| Crystal | Space group | System | experiment | Theory | Remark | Result |
|---|---|---|---|---|---|---|
| Ti3Al (trititanium aluminide) | P6_3/mmc, No. 194 | sheared by +3.6% between the [0001] and [1-100] axes | - | MEAM (force field) | - | lowest zone-center optical phonon frequency (negative if imaginary) 130.5 1/cm |
| GaScO3 | R-3c, No. 167 | - | - | PBEsol | - | atomic volume 11.5 A^3/atom |
| ordered Ta0.5Nb0.5SbO5 | Pm, No. 6 | ε_biax = +1.5% in the (100) plane | - | PBEsol | doubtful | strain energy E_s 7.347 meV atom⁻¹ |
| ordered LiGa0.5Al0.5O2 | C2/m, No. 12 | ε_biax = -1.5% in the (010) plane | - | HSE06@PBE | - | computed bandgap energy 6.84 eV |
| V2Te2P | - | free-standing 2D crystal | - | WC | - | WF 4.60 eV |
| Be2SnSe6O | - | free-standing 2D crystal | - | PBE | - | E_f -0.32 eV atom⁻¹ |
| theta-tantalum nitride | P-6m2, No. 187 | uniaxial [0001] strain of +1.2% | - | PET-OMat-S (machine-learned potential) | - | lowest zone-center optical phonon frequency (negative if imaginary) 493.0 1/cm |
| Ge2CO2 | I-4m2 | -2.4% biaxial strain in the (001) plane, other dimensions held | - | PBE+D3(BJ) | - | lowest zone-center optical phonon frequency (negative if imaginary) 168.2 1/cm; mean electronic dielectric constant ε_∞ 4.938 |
| In3Al2N5 | Imm2 | - | Al0.40In0.60N (alloy, P63mc): optical gap = 2.3 eV (film, 298 K, apparent gap, high residual carrier concentration, optical transmittance) | HSEsol | - | computed direct band gap 1.786 eV |
| double perovskite MgLa2TiO6 | - | - | - | PBE | - | CBM effective mass 2.26 m_e |
| tellurium-I | - | uniaxial [0001] strain of +3.6% | unstrained Te (hexagonal (trigonal) tellurium, P3121): highest zone-centre phonon = 141.1 cm⁻¹ (Raman) | r2SCAN | without LO-TO splitting | highest-frequency Γ mode without LO–TO splitting 135 1/cm |
| HfTi2IrSi4 | Pm, No. 6 | ε_biax = -1.2% in the (001) plane | - | r2SCAN | - | a 4.926 Å; unit-cell edge length b 3.732 Å; cell length c 6.463 Å; theoretical density 8.092 g cm⁻³; average distance from each atom to its closest neighbor 2.478 Å; min. Hf–1NN distance 2.623 Å |
| Sr2RuFeO6 | P4/mmm | - | - | HSEsol | - | magnetization M 0.75 Bohr magnetons per atom |
| Ru3RhAl4 | P4/mmm | P4/mmm order with 33% unlike pairs | - | MACE-MPA-0 (machine-learned potential) | - | total energy with respect to the Im-3m-ordered phase 5.563 meV atom⁻¹ |
| KBiHf2Se6 | P4/mmm, No. 123 | - | - | MACE-MPA-0 (machine-learned potential) | - | atomic volume 28.1 A^3/atom |
| Ba3Ti2ZrO9 | Cmmm, No. 65 | - | - | r2SCAN | doubtful | orientationally averaged effective hole mass (harmonic average) 1.411 m_e |
| W | Im-3m | - | bulk modulus = 311 GPa (293 K) | LDA | - | K_0 337 GPa |
| TiSi2O6 | C222 | +2% biaxial strain in the (001) plane | - | rigid-ion Morse (force field) | - | strain energy E_s 4.470 meV atom⁻¹; direction-averaged in-plane stress σ_ip (positive for tension) 2.295 GPa |
| Bi2Sb4SeTe8 | Cm, No. 8 | ε_biax = +3% in the (100) plane | - | r2SCAN+D3(BJ) | - | first-shell Sb bond distance (max.) 3.250 Å; lattice strain Δd/d_0 of the (100) planes -2.921 % |
| BeS3 | P-42_1m, No. 113 | - | - | PBEsol | - | lowest zone-center optical phonon frequency (negative if imaginary) 99.04 1/cm; mean electronic dielectric constant ε_∞ 8.472; direction-averaged n(0) 2.911 |
| MnPtIn | P63/mmc | - | - | PBEsol | doubtful: it includes the strain energy of another functional's geometry | E_f -0.16 eV atom⁻¹ |
| In2GaAlP4 | P3m1 | P3m1 order with 40% unlike pairs | - | PET-OMAD-S (machine-learned potential) | - | relative energy taking the P3m1 atomic ordering with 20% unlike-species pairs as zero -1.812 meV atom⁻¹ |
| NiPtO4 | - | free-standing 2D crystal, ε_biax = +2% in plane | - | PBEsol | - | EA 6.70 eV |
| antiferrodistortive strontium titanate | - | ε_biax = -3.6% in the (001) plane | unstrained SrTiO3 (I4/mcm): volume = 11.84 Å³/atom (diffraction) | rigid-ion Morse (force field) | doubtful | atomic volume 11.7 A^3/atom |
| InGaSe3 | C2/m, No. 12 | - | - | PBEsol | - | E_f -0.41 eV atom⁻¹ |
| Hf2Ti5IrSi8 | Pm, No. 6 | - | - | r2SCAN+SOC | doubtful: it includes the strain energy of another functional's geometry | E_f -0.71 eV atom⁻¹ |
| cubic Cs3Sb | Fm-3m | -1.2% uniaxial strain along [110] | - | RPBE | doubtful | orientationally averaged effective hole mass (harmonic average) 0.743 m_e |
| breithauptite (NiSb) | P63/mmc | +2% biaxial strain in the (0001) plane | - | r2SCAN | - | lowest zone-center optical phonon frequency (negative if imaginary) 115.8 1/cm |
| beta-silicon nitride | P6_3/m, No. 176 | ε_biax = -1% in the (10-10) plane | unstrained Si3N4 (β, P63/m): a = 7.59, c = 2.92 Å (powder, X-ray and electron diffraction), density = 3.2 g/cm³ (whisker) | PBE | - | cell length c 2.896 Å; theoretical density 3.175 g cm⁻³; average distance from each atom to its closest neighbor 1.737 Å; min. Si–1NN distance 1.736 Å; first-shell Si bond distance (max.) 1.747 Å; lattice strain Δd/d_0 of the (10-10) planes 0.710 % |
| MgLi2 | Fd-3m, No. 227 | ε_biax = +2% in the (001) plane | - | SevenNet-0 (machine-learned potential) | - | atomic volume 20.0 A^3/atom |
| Sc2O3 | R3m | +1% uniaxial strain along [1-100] | unstrained Sc2O3 (cubic, Ia-3): density = 3.864 g/cm³ (298 K) | PBEsol | - | a 3.407 Å; cell length c 18.19 Å; theoretical density 3.787 g cm⁻³; average distance from each atom to its closest neighbor 2.042 Å; min. Sc–1NN distance 1.969 Å; first-shell Sc bond distance (max.) 2.273 Å |
| galena (PbS) | Fm-3m | started as Pmmn | shear modulus = 33 GPa (cubic, polycrystal, 293 K), Young's modulus = 84 GPa (cubic, 293 K, polycrystal average from single-crystal data), Poisson's ratio = 0.28 (rock salt, ultrasonic sound velocity), longitudinal speed of sound = 3.649 km/s (295 K, Voigt-Reuss-Hill average of measured elastic constants), transverse speed of sound = 1900 m/s (300 K, ultrasonic pulse-echo) | PET-MAD-S 1.6 (machine-learned potential) | - | isotropic shear modulus μ (Hill approximation) 27.50 GPa; VRH Young's modulus 70.96 GPa; energy relative to the rock-salt phase -0.08 meV atom⁻¹; Poisson's ratio ν_H in the Hill approximation 0.290; longitudinal sound speed in the polycrystalline material 3.542 km s⁻¹; polycrystalline shear wave velocity 1.926 km s⁻¹ |